At the r2SCAN level, In3Al2P4Sb (space group R3m) shows a lattice parameter a of 4.131 angstrom, a unit cell dimension c of 51.18 angstrom, a volumetric mass density of 4.242 g/cm3, an average nearest-neighbor distance of 2.498 angstrom, a shortest bond length from Sb to its first coordination sphere of 2.645 angstrom and a distance from Sb to its farthest first-shell neighbor of 2.704 angstrom.

According to r²SCAN+D3(BJ), Al1 Br1 F1 I1 (space group R3m, rhombohedral) has a lowest zone-centre optic mode frequency (negative when imaginary) of -192.9 1/cm.

At the PBEsol level, PtPdTl (space group C2/m) (remark: without LO-TO splitting) shows an ω_max(Γ) of 171 1/cm.

According to LAK, Sb1 Sc2 Sn1 (space group R-3m, rhombohedral) (remark: doubtful: it includes the strain energy of another functional's geometry) has a formation enthalpy of -0.58 eV per atom.

At the PBEsol level, MgCdZnS3 (space group Cm) shows an electron effective mass of 0.19 mₑ.

At the PBEsol level, ordered Sc0.5Al0.5N (space group Pmn21, orthorhombic) (remark: without LO-TO splitting) shows an ω_max(Γ) of 693 1/cm.

According to HSE06, Ga1 Ni1 Pd1 (space group P4/nmm, tetragonal) has a lowest zone-centre optic mode frequency (negative when imaginary) of 88.38 1/cm.

At the r2SCAN level, In1 P1 Pt5 (space group P4/mmm, tetragonal) shows a mean density of states in a window of roughly ±0.2 eV centred on E_F of 0.171 states/eV per atom.

At the r2SCAN level, Cd1 Mo1 N2 (space group P63/mmc, hexagonal) shows an atomic volume of 11.3 Å^3/atom.

At the r2SCAN level, As1 Cu1 Zn1 (space group P63mc, hexagonal) ((11-20) plane strained biaxially by +2.4%) (remark: without LO-TO splitting) shows an ω_max(Γ) of 222 1/cm.

At the r2SCAN level, Sn2PbSi5 (space group P-42m) (-2.25% uniaxial strain along [001]) shows a ⟨ε_⊥⟩ of 0.703 %.

At the TASK level, cubic sodium tetraselenophosphate shows a calculated minimum vertical band gap of 2.371 eV.

According to PBEsol, ordered Sn0.5Ge2.5N4 (space group F-43m, cubic) ((001) plane strained biaxially by -1.6%) (remark: without LO-TO splitting) has an ω_max(Γ) of 900 1/cm.

At the PBEsol level, B1 Cu3 Mg1 (space group P63/mmc, hexagonal) shows a B_0 of 131 GPa.

According to r2SCAN, ordered In0.5Al0.5P0.5As0.5 (space group Pmm2, orthorhombic) ((010) plane strained biaxially by -3.6%) has an energy relative to the unstrained structure of 29.26 meV/atom and a mean in-plane normal stress in the tension-positive convention of -5.453 GPa.

At the r²SCAN+D4 level, Sb2 Se2 Te1 (space group R-3m, rhombohedral) (external pressure of 1.5 GPa) shows an atomic volume of 27.8 Å^3/atom. Measurements on Sb2 Se2 Te1 (R3m) at ambient pressure find a volume of 28.79 Å³/atom (diffraction).

According to r2SCAN, NaBa2TaO5 (space group Immm) (remark: doubtful) has a directional harmonic mean hole mass ⟨1/m_h*⟩⁻¹ of 4.950 mₑ.

At the CHGNet 0.3.0 (machine-learned potential) level, Nb1 Rh1 (space group P4/mmm, tetragonal) (+3.6% shear deformation between [100] and [001]) shows an energy relative to the unstrained structure of 3.042 meV/atom and a shear stress of 1.880 GPa.

According to r2SCAN, YPdCd4 (space group F-43m) (on the lattice of YPdAu4) has an average nearest-neighbor distance of 2.873 angstrom and a Cd-site bond length averaged over the 6 nearest neighbours of 2.725 angstrom.

According to r2SCAN, Br1 Cl3 O1 Rb1 V1 (space group P1, triclinic) has a formation enthalpy of -1.79 eV per atom.

According to DD-r²SCANH, K2 Li2 S4 Th1 (space group C2/m, monoclinic) has a calculated E_gap of 4.47 eV.

At the rMS-RPBEl level, In2BP3 (space group Imm2) shows an atomic volume of 20.5 Å^3/atom.

According to SG4, Cr3Si-type Ta3Pt has a formation enthalpy of -0.42 eV per atom.

At the evGW0@PBEsol level, clinopyroxene magnesium metagermanate (space group C2/c, monoclinic) shows a calculated E_gap of 5.45 eV. When MgGeO3 (Pbca) is measured, the optical gap is 5.68 eV (polycrystal, 295 K, diffuse reflectance).